First-principles data

formula, symmetry, case, observed, functional, remark, result
tetragonal scheelite BiVO4, -, "Cd-on-Bi substitution, 1 in 4", -, DFT (r2SCAN), -, a 5.079 Å; c 11.45 Å; average nearest-neighbor distance at the 8-coordinate dopant site 2.430 Å; per-atom volume change ΔV/V0 -3.095 %
(010) Ba4Ag2N surface, P21/m, 7.7 Å film, -, DFT (r2SCAN), -, mean nearest-neighbour (NN) spacing 2.580 Å; shortest interatomic distance d_min 2.419 Å
(0001) InCrO3 surface, R-3, 9.4 Å film, -, hybrid DFT (HSE06), -, surface formation energy 1.1 J/m²
Sc3VRu4, P4/mmm, "Ta-on-Sc substitution (14-fold site), 1 in 12", -, r2SCAN+SOC, -, average DOS within approximately ±0.4 eV of the Fermi level 0.474 states/eV per atom
CsKMnCl4Br2, I-4m2, -, -, DFT (LDA), doubtful: it includes the strain energy of another functional's geometry, E_form -1.6 eV atom⁻¹
(100) Sc5Si2Te2 surface, Cmce, 14.2 Å film, -, DFT (r2SCAN), -, work function φ 3.7 eV
Nb6WRh, I4/mmm, "(100) surface, 4.6 Å film", -, hybrid DFT (HSE06), -, work function φ 4.3 eV
α-Si3N4, -, "Nb-on-Si substitution (site 2 of 2), 1 in 24", "undoped Si3N4 (P31c): optical gap 5.6 eV (powder, diffuse reflectance edge)", r2SCAN+rVV10, doubtful: the cell isn't fully relaxed, calculated widest gap in the density of states around EF 2.588 eV; calculated electronic gap between occupied and empty levels 0.599 eV